Calculated properties

GaAl4P4As(11-20) surface (R3m), 3.9 Å thick
functional: DFT-r2SCAN
calculated bandgap: 2.5 eV

KNa3Se2 (P-4m2)
functional: B3LYP
calculated bandgap: 3.3 eV

RbLuOS(11-20) surface (R3m), 3.7 Å thick
functional: HSE06@PBE
calculated bandgap: 3.8 eV

InGaN2(010) surface (Pmc21), 11.7 Å thick
functional: DFT-PBEsol
calculated bandgap: 0.5 eV
expt.: In0.5Ga0.5N (alloy, wurtzite, P63mc): band gap = 1.75 eV (film, 295 K, optical absorption)

GeSiO4 (C2)
functional: DFT-HSE06
calculated bandgap: 5.8 eV

rorisite (CaFCl) (P4/nmm)
functional: PBE0@PBE
calculated bandgap: 8.2 eV

HfPt3S3Se5 (Pm)
functional: r2SCAN+D3(BJ)
calculated bandgap: 0.5 eV

Mo2S3Se (P21/m), two-dimensional crystal, layer count 2
functional: DFT-HSE06
calculated bandgap: 1.9 eV
expt.: Mo2S3Se (alloy, P63/mmc): optical gap = 1.79 eV (1 layer, photoluminescence)

alpha-quartz silica(10-10) surface, 15.9 Å thick
functional: DFT-PBE
calculated bandgap: 2.5 eV
expt.: bulk SiO2 (quartz, P3121): band gap = 9.0 eV (approximate)

Li4PH (I41/a)
functional: HSE06@PBE
calculated bandgap: 1.9 eV

wurtzite CdS (P63mc), (10-10) surface, 14.3 Å film
functional: PBE0@PBE
calculated bandgap: 3.0 eV
expt.: bulk CdS (greenockite, P63mc): band gap = 2.4 eV

MgGeN2 (P3m1), (11-20) surface, 8.0 Å film
functional: DFT-HSE06
calculated bandgap: 2.0 eV
expt.: MgGeN2 (Pna21): band gap = 4.28 eV (film, optical transmittance)

Co2NiSi6 (Immm), (001) surface, 16.8 Å film
functional: DFT (LDA)
calculated bandgap: 0.0 eV

o-hafnium oxide(100) surface (Pca21), 10.4 Å thick
functional: HSE06@PBE
calculated bandgap: 6.0 eV
expt.: HfO2 (phase not stated): band gap = 6.0 eV (gate dielectric)

Hf3ZrSe8 (P-3m1)
functional: r2SCAN+rVV10
calculated bandgap: 0.5 eV

In6Sn(110) surface (C2/m), 9.7 Å thick
functional: DFT-r2SCAN
calculated bandgap: 0.0 eV

WMoN2 (Cm)
functional: AM05
calculated bandgap: 0.0 eV

lithium antimonide (Immm)
functional: r2SCAN+SOC
calculated bandgap: 0.9 eV
expt.: Li3Sb (hexagonal, P63/mmc): band gap = 1.0 eV (n-type photocathode)

Sn4GeSeTe4(11-20) surface (R3m), 6.5 Å thick
functional: DFT-r2SCAN
calculated bandgap: 0.7 eV

CuPt-ordered GaAlAs2 (R3m), (11-20) surface, 8.0 Å film
functional: HSE06@PBE
calculated bandgap: 1.7 eV

Sn3ZnO4 (Amm2), two-dimensional crystal, layer count 2
functional: PBE+D3
calculated bandgap: 1.5 eV

GaAsP2Se6 (R3), two-dimensional crystal, layer count 4
functional: HSE06@PBE
calculated bandgap: 1.2 eV

alpha-tin selenide, two-dimensional crystal, layer count 4
functional: HSE06@PBE
calculated bandgap: 1.1 eV
expt.: SnSe (alpha phase, Pnma): band gap = 1.4 eV (few layers, film, 6 layers, 4.2 K, scanning tunneling spectroscopy)

3R-molybdenum ditelluride, two-dimensional crystal, layer count 4
functional: PBE0@PBE
calculated bandgap: 1.8 eV
expt.: MoTe2 (phase not stated): optical gap = 1.1 eV (monolayer, direct gap)

Al4AsP3 (P-43m)
functional: GW (G₀W₀@PBE)
calculated bandgap: 1.9 eV

RhNi2Al3(001) surface (C2/m), 12.4 Å thick
functional: DFT-PBEsol
calculated bandgap: 0.0 eV

Al2AsSb(11-20) surface (R3m), 10.6 Å thick
functional: DFT-HSE06
calculated bandgap: 1.1 eV

Sc3InAl2N6 (Cm)
functional: DFT (LDA)
calculated bandgap: 1.1 eV

AuSb2 (Pa-3), (001) surface, 6.8 Å film
functional: DFT-r2SCAN
calculated bandgap: 0.0 eV
expt.: bulk AuSb2 (Pa-3): band gap = 0 eV (a metal, no gap)

beta-FeP4 (C2/c), (001) surface, 13.7 Å film
functional: DFT (LDA)
remark: doubtful
calculated bandgap: 0.0 eV
expt.: bulk FeP4 (monoclinic, P21/c): band gap = 0.32 eV (300 K, thermal gap, twice the resistivity activation energy, resistivity vs temperature)

alpha-alumina(0001) surface, 4.4 Å thick
functional: PBE0@PBE
calculated bandgap: 5.8 eV
expt.: bulk Al2O3 (α, R-3c): band gap = 8.7 eV (single crystal)

Sn2Pt2S7Se (Cm), two-dimensional crystal, 1-layer slab
functional: r2SCAN+D3(BJ)
calculated bandgap: 1.9 eV